PtSnS in Pca2_1 by DFT (LDA) → computed band gap Eg 0.5 eV
PdNiGe in P4/nmm by DFT-r2SCAN → ρ × λ parallel to the c axis 31.63 10⁻¹⁶ Ω m²
fluorite-type SrCl2 in Fm-3m by DFT (LDA) → V/N 26 Å3/atom [measured: volume 28.23 Å³/atom (diffraction)]
WCu in P-1 by DFT-r2SCAN → D_calc 14.75 g/cc, average nearest-neighbour interatomic distance 2.583 Å, a 2.662 Å, length of lattice vector b 4.844 Å, cell length c 5.028 Å, average distance from the Cu site to its 12 nearest neighbors 2.704 Å
CdVPd2 in P4/mmm by HISS → V/N 15 Å3/atom
SnAlSe in P4/nmm by DFT-PBEsol (remark: doubtful: the cell is unstable against strain in DFT) → C11 68.77 GPa, C12 88.89 GPa, C13 25.01 GPa, C33 80.67 GPa, C44 2.73 GPa
TiPtNi2 in P4/mmm by SOGGA → formation energy from the elements -0.7 eV per atom
YTlTeS in C2/m by DFT-PBEsol → low-frequency dielectric constant 25